First-principles data

PET-OMat-S (machine-learned potential) run on wurtzite InSb (P6₃mc), uniaxial [112̄0] strain of +1.2% (remark: without LO-TO splitting) finished: highest phonon wavenumber at q = 0 (without LO–TO splitting) = 162 cm^-1 [measured: unstrained InSb (zincblende, F-43m): highest zone-centre phonon = 179.6 cm⁻¹ (300 K, polarized micro-Raman)]
r²SCAN+rVV10 run on PbGe3O8 (Cmmm) (remark: without LO-TO splitting) finished: highest phonon wavenumber at q = 0 (without LO–TO splitting) = 818 cm^-1
MACE-MPA-0+D3(BJ) (machine-learned potential) run on MoSe₂, 2D sheet, in-plane strain: -2%, biaxial (remark: without LO-TO splitting) finished: highest phonon wavenumber at q = 0 (without LO–TO splitting) = 342 cm^-1
GGA-PBEsol run on rhombohedral PbZnSeTe (R3m) (remark: without LO-TO splitting) finished: highest phonon wavenumber at q = 0 (without LO–TO splitting) = 204 cm^-1
GGA-PBE run on hexagonal ZnS (P6₃/mmc), same cell size and shape as NiS (remark: without LO-TO splitting) finished: highest phonon wavenumber at q = 0 (without LO–TO splitting) = 390 cm^-1 [measured: unstrained ZnS (F-43m): highest zone-centre phonon = 277.5 cm⁻¹ (16 K, Raman scattering)]
SevenNet-0 (machine-learned potential) run on SnSi3O8 (C2) (remark: without LO-TO splitting) finished: highest phonon wavenumber at q = 0 (without LO–TO splitting) = 1143 cm^-1
GGA-PBEsol run on tetragonal In₂PAs (P4̄m2), +2% strain along the [001] axis, no transverse cell relaxation (remark: without LO-TO splitting) finished: highest phonon wavenumber at q = 0 (without LO–TO splitting) = 287 cm^-1
PET-OMat-S (machine-learned potential) run on tetragonal InB₅Al₂N₈ (I4̄m2) (remark: without LO-TO splitting) finished: highest phonon wavenumber at q = 0 (without LO–TO splitting) = 1011 cm^-1
MACE-MPA-0 (machine-learned potential) run on orthorhombic In₃GaPAs₃ (Pmm2) (remark: without LO-TO splitting) finished: highest phonon wavenumber at q = 0 (without LO–TO splitting) = 306 cm^-1
PBE+D3(BJ) run on rhombohedral LiYNCl (R3m) (remark: without LO-TO splitting) finished: highest phonon wavenumber at q = 0 (without LO–TO splitting) = 459 cm^-1
GGA-PBEsol run on FeSi-type RuSi (P2₁3), (001)-plane biaxial strain: -1.5% (remark: without LO-TO splitting) finished: highest phonon wavenumber at q = 0 (without LO–TO splitting) = 455 cm^-1
r²SCAN run on monoclinic HfZrO₄ (P2₁/m) (remark: without LO-TO splitting) finished: highest phonon wavenumber at q = 0 (without LO–TO splitting) = 957 cm^-1